monoclinic BiSb₃SeTe₅ (space group Cm, No. 8), (010) slab, 8.5 Å thin film by PBE+D4 (remark: doubtful: it includes the strain energy of another functional's geometry) -> surface energy 0.55 J/m²
monoclinic SnSiO₄ (space group P2, No. 3) by PBEsol -> lattice constant a 5.744 Å, lattice constant b 5.271 Å, lattice constant c 8.400 Å, β of the conventional cell 98.09 °
AgScGe, (10-10)-oriented film, film thickness ~8 Å, plane indexed on the ordered lattice, Zn replacing the outermost Ag atoms by PBEsol -> mean distance to the nearest neighbour 2.649 Å, height between the outermost atoms 6.157 Å, distance from a replaced site to the nearest atom of the rest of the film 2.561 Å
SnTiSSe₃, chlorine dopant on a sulfur site (Cl_S) in a sheet, 1 out of 6 by PBE -> substitution energy -1.30 eV
monoclinic SiGe (space group C2/m, No. 12), nitrogen dopant on a germanium site (N_Ge), biaxially strained by -1% in the (11-20) plane ({110} in cubic notation), 5.56% replaced by nitrogen by PBEsol -> computed gap between filled and empty levels 0.000 eV
cubic NbLi₃S₄ (space group P-43m, No. 215) by PBEsol -> bulk modulus 12 GPa
tetragonal Mn₂CsP₂ (space group I4/mmm, No. 139) by LDA -> density of states within about 0.4 eV of the Fermi level 0.775 states/eV per atom, spin polarisation near the Fermi level -54.59 %, largest spin moment on one atom 1.642 μB [experiment: ordered moment = 2.94 μB (for Mn, 3.5 K, neutron powder diffraction)]
monoclinic SnTiS₂Se₂ (space group Cm, No. 8), isolated sheet, N = 3 layers by PBE+D3(BJ) -> density of states at the Fermi level 0.203 states/eV per atom
orthorhombic V₃GeN (space group Cmcm, No. 63), (110) slab, 5.7 Å thin film by PET-OMAD-S (machine-learned potential) -> surface energy 2.36 J/m²
CuAsS, (001) film, about 11 Å thick by r2SCAN -> density of states within about 0.2 eV of the Fermi level 0.420 states/eV per atom
monoclinic ReMoSe₄ (space group Cm, No. 8), isolated sheet, 1-layer slab by LDA -> density of states within about 0.2 eV of the Fermi level 0.429 states/eV per atom
cubic GaAg₂Li (space group Fm-3m, No. 225) by PBE (remark: doubtful: it includes the strain energy of another functional's geometry) -> energy of formation -0.22 eV per atom
Ag2InSn (space group P21/m), (010) surface, 4.9 Å film by r2SCAN (remark: doubtful: it includes the strain energy of another functional's geometry) -> surface energy 0.51 J/m²
Cu by PBE -> density of states within about 0.4 eV of the Fermi level 0.323 states/eV per atom, Drude plasma energy (mean over directions) 8.915 eV, resistivity times mean free path, ρλ (mean over directions) 6.783 10⁻¹⁶ Ω m² [experiment: plasma energy = 8.8 eV (Drude fit to optical data)]
AlSb (space group F-43m), (110) surface, 13.1 Å film by HSEsol -> ionization potential 5.32 eV [experiment: ionisation energy = 5.22 eV ((110) face)]
HfZrTiSe6, sheet by revPBE -> computed gap between filled and empty levels 0.126 eV
zinc-blende GaAs (space group F-43m), (110) surface, 12.1 Å film by PBEsol -> surface energy 0.69 J/m² [experiment: surface energy = 0.86 J/m² (zinc-blende, (110) face)]
tetragonal HfTi₂CN₂ (space group I4/mmm, No. 139), (110) slab, 8.9 Å thin film by PBE -> surface energy 1.18 J/m²
rhombohedral ZnSiN₂ (space group R-3m, No. 166), (11-20) slab, 8.5 Å thin film by HSE06@PBE -> computed band gap 2.58 eV
monoclinic Tl₂Ni₂Fe₂TeS₃ (space group C2, No. 5) by PET-OMat-S (machine-learned potential) (remark: not the ground state) -> shear modulus (Hill average) 11.77 GPa, Young's modulus (Hill average) 32.34 GPa, highest zone-centre vibration of the computed cell 333.0 cm⁻¹, energy of mixing from FeNiTlS2 and FeNiTlTe2 in the I-4m2 structure 2.340 meV/atom
tetragonal TaAs (space group I4₁md, No. 109), (100) slab, 5.2 Å thin film by HSE06 -> work function 4.69 eV
rhombohedral Bi₂Te₃ (space group R-3m, No. 166), isolated sheet, N = 2 layers by LDA -> ionization potential 5.23 eV [experiment: Bi2Te3 (R-3m): ionisation energy = 5.3 eV (photoemission threshold)]
rhombohedral Ga₅InN₆ (space group R3, No. 146), nickel dopant on a gallium site (Ni_Ga) (site 3 of 3), 1 out of 10 by MS2 -> net spin moment of the cell 3 μB, largest spin moment on one atom 1.811 μB
Nb2Mn (space group P-3m1) by PBE -> elastic Debye temperature 368.1 K
InCl, (001) film, about 9 Å thick by PBEsol -> electron affinity 3.44 eV
Pb2TiSnO6 (space group Amm2), (010) surface, 4.0 Å film by LDA -> computed band gap 1.30 eV
monoclinic ScInO₃ (space group C2/m, No. 12), (100) slab, 5.7 Å thin film by PBEsol -> ionization potential 6.15 eV
rhombohedral Ga₂In₃P₂As₃ (space group R3m, No. 160), (11-20) slab, 8.3 Å thin film by r2SCAN -> mean distance to the nearest neighbour 2.474 Å, distance between the film's outermost nuclei 7.157 Å, shortest distance between two atoms 2.315 Å
MgIn2SnN4 (space group Pm) by MACE-MPA-0 (machine-learned potential) -> energy of formation -0.16 eV per atom
Ga2BAs3 (space group P3m1), neutral B vacancy, 24-atom cell, from the pure elements by LDA (remark: doubtful: it includes the strain energy of another functional's geometry) -> defect formation energy 0.39 eV
L11 CuPt, zinc dopant on a platinum site (Zn_Pt), 1 out of 16 by PBEsol -> lattice constant a 2.695 Å, lattice constant c 12.73 Å, mean distance from the doped site to its 12 nearest neighbours 2.648 Å, change in volume per atom -0.371 %
cubic CoSbS (space group P2₁3, No. 198), (001) slab, 5.8 Å thin film by PBEsol -> mean distance to the nearest neighbour 2.251 Å, distance between the film's outermost nuclei 3.974 Å, shortest distance between two atoms 2.137 Å